DFT results

Experimentally, BaCl2 (Pnma) has a bulk modulus of 47.2 GPa. We ran PET-OMAD-S (machine-learned potential) on BaCl2 (space group P-62m) and found that its bulk modulus is 37 GPa.

When Nb₃AlC₂ (space group P6₃/mmc) is calculated with DFT (PBEsol), the volume is 13.2 Å³ per atom.

When NbRuCoAl (space group P4mm) (+2% strain along the [001] axis, no transverse cell relaxation) is calculated with SevenNet-0 (machine-learned potential) (remark: doubtful: it relaxed to a cell whose proportions differ from the given one's by over 8%), the lowest optical phonon at the zone centre (negative if imaginary) is 82.60 cm⁻¹.

We ran DFT (PBE) on La₄Mn₃RuSi₄ (space group Pmm2) and found that its magnetic moment is 0.45 μB per atom.

We ran r2SCAN meta-GGA on cubic Laves phase MgZn₂ and found that its density of states within about 0.2 eV of the Fermi level is 0.212 states/eV per atom.

When KHgSb (space group P63/mmc) (-4.5% uniaxial strain along [1-100]) is calculated with DFT (PBEsol), the mean transverse strain is 1.814 %.

When ordered W₀.₅Mo₀.₅ (space group Ama2) (under biaxial strain of -0.8% in the (010) plane) is calculated with r2SCAN meta-GGA, the longest distance from W to its first shell of neighbours is 3.103 Å and the strain normal to the (010) plane is 0.747 %.

When ordered Ba₀.₅Sr₀.₅Pd₂Sb₂ (space group C2/m) (cell parameters taken from BaSrPd₄As₄) is calculated with DFT (PBEsol), the density of states within about 0.2 eV of the Fermi level is 0.375 states/eV per atom.

Experiment gives Se (P3121) a volume of 26.10 Å³/atom (diffraction). When elemental selenium (space group P3₁21) is calculated with PBE+D3, the volume is 25.6 Å³ per atom.

We ran DFT (PBEsol) on Fe₉PtSn₂ (space group Cmmm) (uniaxial [100] strain of +3.6%) and found that its magnetic moment is 1.79 μB per atom.

When SnGe5N8 (space group R-3m) is calculated with r2SCAN meta-GGA, the lattice constant a is 5.903 Å, the lattice constant c is 14.60 Å, the density is 6.716 g/cm³, the mean distance to the nearest neighbour is 1.943 Å, the shortest distance from Ge to its first shell of neighbours is 1.892 Å and the longest distance from Ge to its first shell of neighbours is 2.036 Å.

When Zr₂NiZnAl₂ (space group C2/m) is calculated with DFT (PBEsol), the volume is 16.5 Å³ per atom.

Experimentally, SiO2 (P42/mnm) at ambient pressure has a highest zone-centre phonon of 966.2 cm⁻¹ (Raman). We ran MACE-MPA-0 (machine-learned potential) on SiO2 (space group P6322) (at 2 GPa) (remark: without LO-TO splitting) and found that its highest zone-center phonon is 1244 cm⁻¹.

When rock-salt yttrium monoselenide (space group Fm-3m) (-3% equibiaxial strain in (001), other strain components zero) is calculated with MACE-MPA-0 (machine-learned potential) (remark: without LO-TO splitting), the highest zone-center phonon is 210 cm⁻¹.

We ran MACE-MPA-0 (machine-learned potential) on filled skutterudite CeRu₄P₁₂ (P = 4 GPa) and found that its volume is 15.2 Å³ per atom.

In the lab, YTaO4 (C2/c) shows a band gap of 5.0 eV (transmittance). We ran r2SCAN meta-GGA on yttrium orthotantalate (space group P-4m2) and found that its calculated smallest direct gap is 3.259 eV.

In the lab, Si (Fd-3m) shows a volume of 20.02 Å³/atom (298 K, diffraction). When β-tin elemental silicon is calculated with DFT (PBEsol), the volume is 15.1 Å³ per atom.

When ZrVSi (P4/nmm) is measured, a = 3.695, c = 7.212 Å (diffraction). When ZrVSi (space group P4/nmm) is calculated with DFT (PBE), the lattice constant a is 3.687 Å, the lattice constant c is 7.236 Å, the density is 5.748 g/cm³, the mean distance to the nearest neighbour is 2.617 Å, the shortest distance from V to its first shell of neighbours is 2.559 Å and the longest distance from V to its first shell of neighbours is 2.607 Å.

We ran PBEsol+D3(BJ) on Mg2SnSiO6 (space group R3) and found that its elastic constant C13 is 81.46 GPa, its elastic constant C33 is 265.9 GPa, its elastic constant C44 is 88.58 GPa, its Poisson's ratio (Hill average) is 0.256, its longitudinal speed of sound in a polycrystal is 7.918 km/s and its transverse speed of sound in a polycrystal is 4.532 km/s.

When B20 NiSi (space group P213) (+2.4% uniaxial strain along [001], other dimensions held) is calculated with optB88-vdW, the density of states within about 0.2 eV of the Fermi level is 0.337 states/eV per atom.

We ran SevenNet-l3i5 (machine-learned potential) on lutetium orthoaluminate (space group I4/mcm) and found that its formation energy is -3.27 eV per atom.

We ran DFT (PBE) on GeTiO₄ (space group P-42₁m) and found that its electron effective mass is 1.38 electron masses.

We ran SevenNet-l3i5 (machine-learned potential) on Ta6AlSi (space group Pm-3) and found that its volume is 17.2 Å³ per atom.

We ran DFT (PBEsol) on GaVS₄ (space group Cmmm) (P = 2.5 GPa) (remark: doubtful) and found that its density of states within about 0.2 eV of the Fermi level is 0.405 states/eV per atom.

When Cs₆OCl₄ (space group R-3c) is calculated with HSE06@PBE, the calculated band gap is 3.34 eV.

We ran PET-OMat-S (machine-learned potential) on ordered Ta₅Ge₁.₅Si₁.₅ (space group Fmm2) (uniaxial [001] strain of +1%) and found that its energy relative to the unstrained cell is 1.548 meV/atom and its uniaxial stress, positive in tension is 3.056 GPa.

When ordered InTe₀.₂₅Se₀.₅S₀.₂₅ (space group P3m1) is calculated with DFT-LDA (remark: doubtful: it includes the strain energy of another functional's geometry), the formation energy is -0.42 eV per atom.

When CdSnMgO₃ (space group Pmm2) (P = 12 GPa) is calculated with HSEsol, the calculated band gap is 0.79 eV.

When ScBi₂AlO₆ (space group Imm2) is calculated with DFT (PBE), the electron effective mass is 0.67 electron masses.

When NbIr3 (space group Pm-3m) is calculated with DFT (PBEsol), the formation energy is -0.62 eV per atom.

We ran PW91 on GeHf₅N₈ (space group I-4) and found that its electron effective mass is 1.10 electron masses.

When ordered Sb₂S₁.₅Se₁.₅ (space group Pm) is calculated with PBE+D3(BJ), the volume is 24.9 Å³ per atom.